Computed values

Hf₂Ga₃ (space group Fdd2) | PBE | volume: 17.8 Å³ per atom [measured: volume = 17.53 Å³/atom (diffraction)]
LaZrGe (space group I4/mmm), no spin | r²SCAN | volume: 25.5 Å³ per atom
LaSeS (space group P2₁/c) | r²SCAN | energy of formation: -2.10 eV per atom
Li₄CrS₂Br₃ (space group P-3m1) | r²SCAN | energy of formation: -1.53 eV per atom
Hf₂RhCu (space group Fm-3m) | r²SCAN | net moment: 0.00 μB per atom
BaAgAl₂Ge (space group P4/nmm) | r2SCAN+rVV10 | density: 5.37 g/cm³ | energy above competing phases: 87 meV/atom | cohesive energy: 3.72 eV/atom | states at Fermi level: 0.39 per eV per atom
antipolar orthorhombic hafnium(IV) oxide | r²SCAN | energy of formation: -3.79 eV per atom [measured: HfO2 (phase not stated): formation enthalpy = -271 kcal/mol (298 K)]
BaNi(CO₃)₂ (space group R-3c) | r²SCAN | largest atomic moment: 1.69 μB | magnetisation: 0.00 T | lead of parallel spins over the best other order: -4.1 meV per magnetic atom
PbHfS3 (space group Pnma) | r²SCAN | bulk modulus: 32 GPa
CuFeSe2 (space group R3m) | r2SCAN+rVV10 | volume: 20.6 Å³ per atom [measured: CuFeSe2 (P-42c): volume = 21.12 Å³/atom (diffraction)]
Li₂HgSI₂ (space group Cmc2₁) | HSE06 | computed band gap: 4.02 eV
MnFeF₄ (space group I4₁md) | r2SCAN+rVV10 | largest atomic moment: 4.16 μB | magnetisation: 0.00 T | lead of parallel spins over the best other order: -39 meV per magnetic atom